compound & space group & system & method & result & measured \\
\hline
tetragonal Mg$_4$LaIn$_3$ & P4/mmm, No. 123 & - & PET-OMat-S (machine-learned potential) & lowest zone-centre optic mode frequency (negative when imaginary) 45.03 1/cm & - \\
Ca2MgSbBi & Cmc21 & - & hybrid DFT (HSE06) & calculated band gap 0.54 eV & - \\
hexagonal Ti$_2$Sn & P6$_3$/mmc, No. 194 & -1.5% [11$\bar{2}$0] uniaxial strain & HISS & cell volume per atom 17.6 Å³ per atom & unstrained Ti2Sn (P63/mmc): volume 17.81 Å³/atom (diffraction) \\
tetragonal GdLa$_2$O$_4$Cl & P4/mmm, No. 123 & - & hybrid DFT (HSE06) & calculated band gap 3.62 eV & - \\
trigonal Ge$_3$SSe$_2$Te$_3$ & P3m1, No. 156 & - & rMS-RPBEl & D(E) averaged from about 0.2 eV below to about 0.2 eV above E$_F$ 0.528 states/eV per atom & - \\
rhombohedral AgCu$_2$Sn$_4$ & R$\bar{3}$m, No. 166 & - & PET-OMat-S (machine-learned potential) & G$_{Hill}$ 17.82 GPa; VRH-averaged elastic modulus E 48.65 GPa; C$_{11}$ 83.24 GPa; C$_{12}$ 54.23 GPa; C$_{13}$ 45.03 GPa; C$_{33}$ 85.33 GPa & - \\
tetragonal Pt$_5$Ni$_4$Co & P4/mmm, No. 123 & - & r2SCAN+rVV10 & D(E) averaged from about 0.2 eV below to about 0.2 eV above E$_F$ 0.955 states/eV per atom; electron spin polarization in an energy window around E$_F$ -61.60 %; largest local spin magnetic moment μ$_{spin}$ 2.141 Bohr magnetons & - \\
monoclinic Ru$_2$Co$_8$Ni & C2/m, No. 12 & - & PET-OMat-S (machine-learned potential) & E$_f$ 0.11 eV per atom & - \\
orthorhombic Ta$_5$WNb$_6$ & Immm, No. 71 & - & SevenNet-l3i5 (machine-learned potential) & E$_f$ -0.01 eV per atom & - \\
ordered cubic perovskite Pb$_2$InNbO$_6$ & - & - & MS0 & E$_f$ -1.84 eV per atom & - \\
tetragonal ordered MgS$_{0.375}$Se$_{0.5}$Te$_{0.125}$ & P4/mmm, No. 123 & - & hybrid DFT (HSE06) & calculated direct band gap 2.591 eV & - \\
tetragonal ordered Zn$_{0.5}$Cd$_{0.5}$Te$_{0.5}$Se$_{0.5}$ & P4/mmm, No. 123 & - & DFT (PBEsol) & D(E) averaged from about 0.2 eV below to about 0.2 eV above E$_F$ 0.413 states/eV per atom; Fermi-surface average of v$_F$ 5.046 10⁵ m/s & - \\